Calculated properties

Crystal; Space group; Method; Atomic volume [Å³/atom]; experiment
Sc2MoO6; Pc; r²SCAN; 11.2; -
Au3IrOF4; P-1; r²SCAN; 17.5; -
Mg2Au; Pnma; r²SCAN; 18.9; volume 19.01 Å³/atom (diffraction)
MgNb2RuSe6; Pm; r2SCAN+rVV10; 19.8; -
Mo3Al4B2; P-1; r²SCAN; 12.8; -
BeMoN2; P63mc; r²SCAN; 8.8; -
V5B4; I4/mmm; r²SCAN; 9.7; -
Mg3HfO5; Pc; r²SCAN; 10.4; -